LiHgPO4 in P-421m by r²SCANh → net spin moment 0.00 μB per atom
SrLa2Te4 in I-42d, temperature: 300, mass of: Te, mass: 19.0 by Boltzmann equation in r²SCAN, with Te's mass set to 19 → wave-like tunneling fraction of the lattice thermal conductivity at 300 K from the Boltzmann transport equation in r2SCAN with the mass of one element altered 11.53 %, 4-phonon to total scattering rate ratio τ_4ph⁻¹/τ_tot⁻¹ for heat-carrying modes with one element's mass rescaled (phonon BTE, r2SCAN, 300 K) 7.4 %, phonon MFP at 50% κL accumulation at 300 K from the r2SCAN BTE with the atomic mass of one element modified 31.1 nm, κph,a (300 K, r2SCAN BTE, modified mass for one atomic species) 1.43 W/(m·K), phonon thermal conductivity along the b axis at T = 300 K from r²SCAN Boltzmann transport calculations with the mass of one atomic species modified 1.43 W/(m·K), lattice thermal conductivity along the c axis at 300 K (BTE, r2SCAN, one element's mass modified) 1.36 W/(m·K)
Hf3Sb in I-4 by r²SCAN → crystallographic density Dx 12.28 g cm⁻³, energy relative to the most stable decomposition products -46 meV/atom, E_coh 5.85 eV/atom, density of states at the Fermi energy 0.55 per eV per atom; vs expt.: density 12.37 g/cm³ (Fe3P type, X-ray density, X-ray powder diffraction)
Ti8GeSi7 in P-1 by r²SCAN → percentage of the positive CTE contribution offset by negative-Grüneisen modes at 300 K (r2SCAN) 0.00 %, mean linear thermal expansion coefficient at 300 K within the full quasi-harmonic approximation (r2SCAN) 8.5 ppm/°C
SrMnPF in P4/nmm by HSE06 → Δn at 248 nm (HSE06 bands) 0.315, HSE06 refractive index at 248 nm 2.11
Ba2Au5Zn3 in Ibam by r²SCAN → formation energy -0.57 eV/atom
ZrPdSi in Pnma by r²SCAN, from the Fermi surface → average plasma frequency 1.06 eV
CsBa2Cr2F11 in I4/mmm by r²SCAN+U → highest magnetic moment on any atom 2.39 μB, magnetisation μ0M 0.00 T, min(E_non-FM) − EFM -10 meV per magnetic atom
Al2SnO4F2 in Pnma by HSE06 → formation energy -2.78 eV/atom
CaAlO(BO3) in Cccm, no spin by r²SCAN → calculated VBM–CBM gap 5.19 eV
NdIr2P2 in P4/nmm by r²SCAN → shear modulus of elasticity 90 GPa, Young's modulus E 233 GPa
AcGe2 in I41/amd, (110) surface by r²SCAN → work function 3.40 eV
Y3SiN2 in P63/mmc by r²SCAN → compression modulus 127 GPa
CaVO2 in R-3m by Boltzmann equation in r²SCAN+U (remark: without scattering by spins) → ratio of maximum to minimum directional lattice thermal conductivity at 300 K from the Boltzmann transport equation with r2SCAN+U 1.23, r2SCAN+U BTE phonon thermal conductivity κph in the direction of poorest heat conduction at 300 K 26.99 W/(m·K), κl,avg (300 K, phonon BTE, r2SCAN+U) 31.05 W/(m·K), orientationally averaged lattice contribution to the thermal conductivity for a crystallite size of 20 nm at 300 K (DFT+U, r2SCAN functional) 10.3 W/(m·K)
zirconium germanate (ZrGeO4) in I41/a by r²SCAN, at 300 K with vibrations → phonon-corrected volume V at 300 K from the r2SCAN meta-GGA 10.57 Å3/atom; vs expt.: volume 10.41 Å³/atom (diffraction)
perovskite CaNbO3 by r²SCAN → difference in reflectivity between polarization directions at a wavelength of 633 nm 35 points, a* minus b* in the CIE L*a*b* colour space 31.6
Fe3AlSi2 in P4/mmm, (102) surface, nonmagnetic calculation by r²SCAN → surface energy γ 2.76 J/m2
Mn2Ir in Cmmm by r²SCAN, with independent particles → film extinction coefficient at 365 nm 3.55, film refractive index at 365 nm 2.57
Cd4Se3S in Pmn21 by r²SCAN+rVV10 → shear modulus of elasticity 14 GPa, Young's modulus E 40 GPa
Fe2Co2Ge in R-3m by r²SCAN → crystallographic density Dx 8.63 g cm⁻³, energy relative to the most stable decomposition products 54 meV/atom, E_coh 4.66 eV/atom, density of states at the Fermi energy 0.44 per eV per atom
Hf3TiN4 in R-3m by anisotropic Eliashberg theory in r²SCAN → anisotropic Eliashberg Tc (r2SCAN) 12.1 K
orthorhombic Ni3Sb by revTPSS → volume per atom 12.4 Å3/atom; vs expt.: volume 13.02 Å³/atom (diffraction)
BaSrAuSi3 in Cmme by r²SCAN → volume per atom 24.9 Å3/atom
BiScS3 in Pnma by r²SCAN+rVV10 → formation energy -1.33 eV/atom
PrPtIn in P-62m by r²SCAN → shear modulus of elasticity 34 GPa, Young's modulus E 91 GPa
HfTi2P in Cmcm by r²SCAN → plasma energy ħω_p (r2SCAN) 2.82 eV, r2SCAN resistivity of a square wire of width 8 nm at 300 K 39.0 μΩ-cm, phonon-limited resistivity at 77 K from the Ziman formula (r2SCAN) 4.83 μΩ-cm, electron transport lifetime τtr at 300 K (Drude model, r2SCAN) 15.0 fs, r2SCAN phonon-limited TCR at 300 K 0.387 % per K, maximum-to-minimum directional resistivity ratio from the r²SCAN functional 2.41
germanium(IV) sulfide (GeS2) in I-42d by HSE06 → valence-band Nv*K* at the HSE06 level 1.0, mh* in the lightest direction (HSE06) 0.72 m₀, mh* in the heaviest direction (HSE06) 1.21 m₀, smallest HSE06-calculated vertical energy distance from the hole band to the next band near the VB edge 0.27 eV, assured p-type complexity factor at the HSE06 level 0.9, assured DOS mass md* for holes from HSE06 0.89 m₀
BiGa2S4 in P4/nnc by HSEsol → formation energy -0.69 eV/atom
Heusler Co2TiAl by r²SCAN → crystallographic density Dx 6.50 g cm⁻³, energy relative to the most stable decomposition products -82 meV/atom, E_coh 5.02 eV/atom, density of states at the Fermi energy 0.25 per eV per atom
Fe6Al2C in P4/mmm by r²SCAN (remark: the magnetic order is undecided) → net spin moment 0.62 μB per atom
SnVO4 in Cmmm by Boltzmann equation in r²SCAN (remark: without scattering by spins) → highest-to-lowest directional ratio of lattice thermal conductivity κl at 300 K obtained by solving the BTE with r2SCAN force constants 1.88, lowest directional κL at 300 K (r2SCAN, phonon BTE) 12.56 W/(m·K), orientationally averaged κ_lat at 300 K from r2SCAN 18.36 W/(m·K)
Sc3IrC4 in C2/m by r²SCAN → formation energy -0.62 eV/atom